Computed values

bromoform (CHBr3) (#173), at 4.5 GPa / DFT-LDA / mean atomic volume: 17.9 Å3/atom
NaLiRaSnSe4 (#82), (001) plane strained biaxially by -2.4% / PET-MAD-S 1.6 (machine-learned potential) / mean atomic volume: 29.4 Å3/atom
Tl2VI5Br (#107) / r2SCAN meta-GGA / mean atomic volume: 36.7 Å3/atom
HgZn4S2Se3 (#160), (10-10) plane strained biaxially by -2.4% / SevenNet-l3i5 (machine-learned potential) / mean atomic volume: 23.0 Å3/atom
Rh2Cu2Zn (#166) / r2SCAN meta-GGA / mean atomic volume: 12.9 Å3/atom
Ru2NiAl3 (#123), uniaxial [001] strain of +1.6% / DFT (PBEsol) / mean atomic volume: 12.8 Å3/atom
PdPt3Si4 (#2) / SevenNet-0 (machine-learned potential) / mean atomic volume: 15.3 Å3/atom
Al2SnTe (#122) / DFT (PBEsol) / mean atomic volume: 30.0 Å3/atom
CoNi3Pd4 (#160) / MACE-MPA-0 (machine-learned potential) / mean atomic volume: 13.4 Å3/atom
TiCo2B4 (Immm) / DFT (PBEsol) / mean atomic volume: 8.0 Å3/atom
V2CuSi (Ama2) / r2SCAN meta-GGA / mean atomic volume: 12.6 Å3/atom
TaNbW6 (#123) / PET-OMAD-S (machine-learned potential) / mean atomic volume: 16.1 Å3/atom
GeAs2Te4 (#166), uniaxial [11-20] strain of -2% / rev-vdW-DF2 / mean atomic volume: 27.6 Å3/atom
CuCNO (P63mc) / SevenNet-0 (machine-learned potential) / mean atomic volume: 13.3 Å3/atom
B1 YSe / DFT (PBEsol) / mean atomic volume: 23.0 Å3/atom [measured: volume 23.19 Å³/atom (diffraction)]
MoNi7 (#187), (0001) plane strained biaxially by +0.5% / r2SCAN meta-GGA / mean atomic volume: 11.1 Å3/atom
Pb2FeNbO6 (#225) / MS2 (remark: not the ground state; doubtful) / mean atomic volume: 12.0 Å3/atom
HfZr2PtSe8 (#10) / r²SCAN+D3(BJ) / mean atomic volume: 24.2 Å3/atom
In3Te2 (R-3m), at 3 GPa / DFT (PBEsol) / mean atomic volume: 27.8 Å3/atom
Fe2Co2Pd3 (#160), (0001) plane strained biaxially by +0.8% / r2SCAN meta-GGA / mean atomic volume: 13.4 Å3/atom
Ag7Zn3 (#12), (001) plane strained biaxially by -3% / DFT (PBEsol) / mean atomic volume: 15.6 Å3/atom
Cu2SiSe3 (#9), (100) plane strained biaxially by +3% / DFT (PBEsol) / mean atomic volume: 21.1 Å3/atom
W2Co3PtNi2 (#25), uniaxial [001] strain of +1.5% / PET-OMat-S (machine-learned potential) / mean atomic volume: 12.5 Å3/atom
AgBiS (P1), at 4 GPa / HSE06 hybrid DFT / mean atomic volume: 24.0 Å3/atom
Nb2Re2S7Te (#6) / r²SCAN+D3(BJ) / mean atomic volume: 19.2 Å3/atom
Ga4NAs2P (R3m), at 5 GPa / r2SCAN meta-GGA / mean atomic volume: 18.3 Å3/atom
ZnHfO3 (#140) / PET-OMAD-S (machine-learned potential) / mean atomic volume: 12.0 Å3/atom
MgIn2SnAs4 (#39) / PET-MAD-S 1.6 (machine-learned potential) / mean atomic volume: 28.1 Å3/atom
Sn2TiTe2Se4 (#12), (001) plane strained biaxially by -2% / r²SCAN+rVV10 / mean atomic volume: 27.1 Å3/atom
Sr2RhMnN (#123) / r2SCAN meta-GGA / mean atomic volume: 22.5 Å3/atom
KRhSe2 (#166) / HSE06 hybrid DFT / mean atomic volume: 22.7 Å3/atom
WSnTe4 (#8) / rVV10 / mean atomic volume: 30.5 Å3/atom